Computed values

At the PBEsol level, V2BC (space group Cmcm) shows a calculated band gap of 0.00 eV.
At the HSE06 level, Na2MgTe2 (space group Ibam) shows a calculated band gap of 2.96 eV.
According to r2SCAN, LiCa3Si2N5 (space group C2/c) has a calculated band gap of 2.86 eV.
At the HSE06 level, Zn2Sn2Sb3As (space group C2) shows a calculated band gap of 0.46 eV.
At the HSE06 level, Ba2V2O7 (space group P-1) shows a calculated band gap of 5.15 eV. As measured, it has a band gap of 3.09 eV (powder, UV-visible absorption edge).
According to G0W0 with spin-orbit coupling, langasite-type Ba3Ga3NbSi2O14 has a calculated band gap of 6.00 eV.
At the GW (G₀W₀@r2SCAN) level, MgCrO4 (space group C2/m) shows a calculated band gap of 5.08 eV.
At the HSE06 level, GaRuO4 (space group P21/c) shows a calculated band gap of 1.71 eV.
According to r2SCAN, Zr4RuPd (space group P4/mmm) has a calculated band gap of 0.00 eV.
According to HSE06, NaCuSe2 (space group Pnnm) has a calculated band gap of 0.91 eV.
According to HSE06, CsErTe2 (space group R-3m) (remark: 4f levels left out) has a calculated band gap of 1.91 eV.
According to r2SCAN+D4, delta-Sb2Te has a calculated band gap of 0.00 eV.
At the HSE06 level, Mg2Ge2AsP3 (space group C2) shows a calculated band gap of 2.00 eV.
At the r2SCAN+rVV10 level, BaY2Se4 (space group Pnma) shows a calculated band gap of 1.73 eV.
At the DD-RSH-CAM with spin-orbit coupling level, Bi2GeO5 (space group Cmc21) shows a calculated band gap of 4.40 eV. In experiments on Bi2GeO5 (orthorhombic, Cmc21), the optical gap is 3.35 eV (powder, nanostructure, from absorption edge near 370 nm, nanosheet microflowers, UV-vis diffuse reflectance).
At the HSE06 level, Ag3Nb7O19 (space group P63/m) shows a calculated band gap of 2.43 eV.
At the an optimally tuned hybrid level, rock-salt CaO (space group Fm-3m) shows a calculated band gap of 6.37 eV. Measurements on CaO (Fm-3m) find a band gap of 7.0 eV.
According to HSE06, Cu3In2GaSe6 (space group C2) has a calculated band gap of 1.00 eV.
According to DD-r2SCANH with spin-orbit coupling, In4SbP3 (space group P-43m) has a calculated band gap of 0.63 eV.
According to HSE06, Li4PbO4 (space group Cmcm) has a calculated band gap of 3.00 eV.
At the HSE06 level, Ba2Ag2Te3 (space group C2/m) shows a calculated band gap of 1.94 eV.
At the DD-RSH-CAM level, PrScO3 (space group Pnma) (remark: 4f levels left out) shows a calculated band gap of 7.41 eV. As measured, PrScO3 (Pnma) has a band gap of 4.74 eV.
According to r2SCAN+U+rVV10, Cr2Si2O7 (space group C2/m) has a calculated band gap of 3.15 eV.
At the LDA level, PdGeSe (space group P213) shows a calculated band gap of 0.00 eV.